Computed values

GFN1-xTB (tight binding) gives orthorhombic Al3GaP3N (space group Pmm2) a shear modulus (Hill average) of 37.09 GPa, a Young's modulus (Hill average) of 95.29 GPa, a Poisson's ratio (Hill average) of 0.285, a Vickers hardness (empirical estimate) of 5.600 GPa, a longitudinal speed of sound in a polycrystal of 6.640 km/s and a transverse speed of sound in a polycrystal of 3.643 km/s.
vdW-DF3-opt1 predicts that trigonal Al3InN3Sb (space group P3m1) has a computed band gap of 0.0 eV.
AM05 predicts that orthorhombic In3AlMn2 (space group Fmmm) has a density of states within about 0.4 eV of the Fermi level of 0.724 states/eV per atom, a spin polarisation near the Fermi level of -29.29 % and a largest spin moment on one atom of 2.473 μB.
CHGNet 0.3.0 (machine-learned potential) predicts that YNbO4 (space group P2/c) (-2.4% uniaxial strain along [100]) has a volume of 13 Å³ per atom. As measured, unstrained YNbO4 (C2/c) has a volume of 12.36 Å³/atom (diffraction).
DFT-PBEsol gives beta-strontium cyanamide a volume of 17 Å³ per atom. Experimentally, SrCN2 (R-3m) has a volume of 17.12 Å³/atom (293 K, diffraction).
DFT-HSE06 predicts that Zn5Se4Te (space group I-4m2) (-2% biaxial strain in the (100) plane) has a computed smallest direct gap of 1.977 eV, an energy relative to the unstrained cell of 6.919 meV/atom and a mean in-plane stress, positive in tension of -2.307 GPa.
DFT-HSE06 predicts that monoclinic CdZnK2STe2 (space group Cm) has a computed smallest direct gap of 2.530 eV.
r2SCAN+rVV10 gives monoclinic TiMo2S5Se (space group Cm) (lattice fixed to that of Hf2TiS5Se) a mean distance to the nearest neighbour of 2.419 Å and a mean distance from the Mo site to its 6 nearest neighbours of 2.512 Å.